tetragonal La3RuAl2O9 in No. 123; MACE-MPA-0 (machine-learned potential); softest optical mode frequency at q = 0 (negative if unstable) 37.16 cm⁻¹
hexagonal ZrReS2Te2 in No. 187, at 1 GPa; DFT-LDA; average DOS within approximately ±0.2 eV of the Fermi level 0.955 states/eV per atom
orthorhombic AuZn2Sn2 in No. 37, uniaxially strained by +0.75% along [010]; GGA-PBE; length of lattice vector a 6.065 Å; unit-cell edge length b 11.99 Å; cell length c 6.082 Å; ρ 8.490 g/cm^3; avg. NN distance r_NN 2.746 Å; shortest bond length from Au to its first coordination sphere 2.709 Å
TaWS3Se, 2D sheet, +2% in-plane uniaxial strain perpendicular to the shortest lattice vector, other dimensions fixed; r2SCAN+rVV10 (remark: doubtful); work function φ 5.8 eV
Ga3AlAs4 in Amm2; GFN1-xTB (tight binding); softest optical mode frequency at q = 0 (negative if unstable) 42.78 cm⁻¹
rhombohedral GaBAsSb in No. 160; HSE06 hybrid DFT; calculated band gap 1.3 eV
hcp Fe in P63/mmc, +1% biaxial strain in the (0001) plane; PET-MAD-S 1.6 (machine-learned potential) (remark: without LO-TO splitting); highest optical phonon frequency at Γ 303 cm⁻¹
orthorhombic InAlPBi in No. 25; r2SCAN meta-GGA; average volume per atom 29 Å³ per atom
tetragonal FePtNi3 in No. 107, +2% (001) biaxial strain; PET-OMat-S (machine-learned potential); energy relative to the unstrained structure 5.622 meV/atom; avg. in-plane stress (+ = tension) 3.435 GPa
orthorhombic Ba2In2O5, uniaxially strained by +1.5% along [001]; GGA-PBE; average volume per atom 18 Å³ per atom; vs experiment: unstrained Ba2In2O5 (Ima2): volume 16.97 Å³/atom (diffraction)
tetragonal ordered Mg0.5Zn0.5Te in No. 115; GW (G₀W₀@PBE); calculated direct band gap 2.341 eV
orthorhombic MnFe2PtCo8 in No. 25; PET-OMat-S (machine-learned potential); softest optical mode frequency at q = 0 (negative if unstable) 89.37 cm⁻¹
monoclinic IrPt3Si4 in No. 6; GGA-PBEsol; average volume per atom 15 Å³ per atom
tetragonal Lu2ScAlO6 in No. 87, at 4 GPa; GGA-PBEsol; CBM effective mass 0.91 m0
SbI3 in P63, -3.6% uniaxial strain along [11-20]; DFT-LDA (remark: doubtful); energy relative to the unstrained structure 4.608 meV/atom; σ_uniaxial (tensile > 0) -1.077 GPa
tetragonal In2AlP3 in No. 119; GGA-PBE; elastic stiffness constant C13 50.86 GPa; elastic stiffness constant C33 97.26 GPa; elastic stiffness constant C44 46.29 GPa
Be4Se3S in P-43m, -2% biaxial strain in the (111) plane; GFN1-xTB (tight binding); average volume per atom 16 Å³ per atom
rhombohedral ZnSiO3 in No. 155; HSE06@PBE; calculated direct band gap 5.378 eV
trigonal Sc2GaN3 in No. 164; PET-OMat-S (machine-learned potential); average volume per atom 11 Å³ per atom
SnGeSeTe, 2D sheet, +1.6% in-plane uniaxial strain perpendicular to the shortest lattice vector, other dimensions fixed; rSCAN (remark: doubtful); CBM depth below vacuum 3.2 eV
HfPt3Se8, 2D sheet, +1.6% in-plane biaxial strain; GGA-PBE; CBM depth below vacuum 4.8 eV
rocksalt InP; SevenNet-l3i5 (machine-learned potential); E_f 0.0 eV/atom; vs experiment: InP (F-43m): formation enthalpy -88.7 kJ/mol, or -0.46 eV/atom (298 K)
rhombohedral LaScAl2O6 in No. 155; GW (G₀W₀@PBEsol); calculated direct band gap 6.259 eV
rhombohedral TlInNP in No. 160, at 3 GPa; GGA-PBEsol; relative volume change -3.427 %